Crystal	Symmetry	System	Theory	Remark	Result	measured
KH2PO3S	Cm, monoclinic	-	HSE06@PBE	-	calculated min. direct gap 6.055 eV	-
orthorhombic BaI2	Pnma, orthorhombic	-	r²SCAN	-	atomic volume 43.2 Å³ per atom	volume 42.18 Å³/atom (diffraction)
WTe2	Pnma, orthorhombic	-	LDA	doubtful: it includes the strain energy of another functional's geometry	E − E_2H -36.08 meV per atom	-
SrAg2Ge2	I4/mmm, tetragonal	-	PBEsol+D3(BJ)	doubtful: it includes the strain energy of another functional's geometry	ΔEf -0.39 eV per atom	-
Sb2S3	R-3m, rhombohedral	-1% biaxial strain in the (0001) plane	PBE+D3	doubtful: it includes the strain energy of another functional's geometry	energy relative to the unstrained structure 5.110 meV per atom	-
ZnSnO2	P4mm, tetragonal	-	LDA+U	-	calculated band gap 1.45 eV	-
ZrTiO4	P21, monoclinic	-	SevenNet-l3i5 (machine-learned potential)	-	ΔEf -3.14 eV per atom	ZrTiO4 (alloy, Pbcn): formation enthalpy -2024 kJ/mol (298 K, oxide-melt solution calorimetry)
SnGe7	P3m1, trigonal	-	GGA-PBEsol	-	lattice parameter along the a axis 4.079 Å; c-axis length 13.44 Å; ρ 5.378 g/cm^3; mean nearest-neighbour (NN) spacing 2.482 Å	-
double perovskite MgPb2TeO6	Fm-3m, cubic	-0.75% biaxial strain in the (001) plane	PET-OMAD-S (machine-learned potential)	without LO-TO splitting	ω_max(Γ) 760 cm^-1	unstrained MgPb2TeO6 (Fm-3m): highest zone-centre phonon 761 cm⁻¹ (powder, Raman)
CsRbMg2Cl6	P-6m2, hexagonal	-2% biaxial strain in the (0001) plane	MACE-MPA-0 (machine-learned potential)	-	atomic volume 28.2 Å³ per atom	-
Cd4S3Se	Amm2, orthorhombic	-	r²SCAN	-	calculated min. direct gap 1.226 eV	-
WOS	Cmmm, orthorhombic	-	GGA-PBE	-	atomic volume 14.6 Å³ per atom	-
Co2Pd2SiGe	P3m1	-2.25% uniaxial strain along [0001], other dimensions held	PET-OMat-S (machine-learned potential)	doubtful: it relaxed to a cell whose proportions differ from the given one's by over 8%	energy relative to the unstrained structure 2.214 meV per atom; uniaxial stress (+ tensile, − compressive) -2.333 GPa	-
tetragonal NaNbO3	P4/mbm, tetragonal	-	LDA	-	atomic volume 11.5 Å³ per atom	NaNbO3 (Pbcm): volume 11.88 Å³/atom (diffraction)
hexagonal GeSb4Te7	-	+2% biaxial strain in the (0001) plane, other dimensions held	rev-vdW-DF2	-	mean nearest-neighbour (NN) spacing 3.062 Å; shortest Sb–X distance (X in the first shell) 3.050 Å; longest Sb–neighbour distance in the first coordination sphere 3.227 Å	-
TaMo2N3	P-3m1, trigonal	at 9 GPa	GGA-PBE	-	calculated band gap 0.00 eV	-
tetragonal PbTiO3	P4mm	+1.6% uniaxial strain along [001], other dimensions held	HSE	-	calculated band gap 3.25 eV	-
Sn2BiTaO6	R-3, rhombohedral	-	SevenNet-0 (machine-learned potential)	-	atomic volume 15.3 Å³ per atom	-
wurtzite InN	P63mc	-0.5% biaxial strain in the (11-20) plane	GFN1-xTB (tight binding)	-	energy relative to the unstrained structure 0.348 meV per atom; average in-plane normal stress (+ tensile, − compressive) -0.649 GPa	-
ZrNi4Zn	F-43m	+0.8% uniaxial strain along [001]	LDA	-	atomic volume 12.0 Å³ per atom	-
TaRhIrCo	Pmmm, orthorhombic	-	PET-OMat-S (machine-learned potential)	-	ΔEf -0.50 eV per atom	-
AlGaN2	P3m1, trigonal	-1% biaxial strain in the (11-20) plane	r2SCAN+rVV10	-	energy relative to the unstrained structure 2.865 meV per atom; average in-plane normal stress (+ tensile, − compressive) -4.246 GPa	-
SnSi7	R3, rhombohedral	at 6 GPa	PET-OMat-S (machine-learned potential)	-	lowest zone-center optical phonon frequency (negative if imaginary) 77.66 cm^-1	-
GaTe	-	2D sheet	GGA-PBE	-	IP 5.30 eV	-
Cu6SbAsSe8	Amm2, orthorhombic	+1.5% biaxial strain in the (001) plane	r²SCAN	-	lattice parameter along the a axis 8.050 Å; b-axis length 8.062 Å; c-axis length 10.98 Å; ρ 5.639 g/cm^3; mean nearest-neighbour (NN) spacing 2.416 Å; shortest As–X distance (X in the first shell) 2.485 Å	-
NbTaCo2	P4/mmm	-	revPBE	-	magnetic moment per atom 0.87 μB/atom	-
Ni2Ga3	P-3m1, trigonal	-	GGA-PBEsol	-	atomic volume 13.5 Å³ per atom	volume 13.89 Å³/atom (diffraction)
MoReSe4	P-6m2, hexagonal	-	rev-vdW-DF2	-	atomic volume 20.3 Å³ per atom	-
MgAg2SiTe4	Ama2, orthorhombic	-	GGA-PBE	-	calculated band gap 0.00 eV	-
V2Al5Ge5	Cmcm	-	GGA-PBE	-	ΔEf -0.15 eV per atom	-
HfZrO4	P-4m2, tetragonal	-	GGA-PBE	-	calculated min. direct gap 4.419 eV	-
SnGe3SSe3	Pm, monoclinic	-	LDA	-	atomic volume 22.5 Å³ per atom	-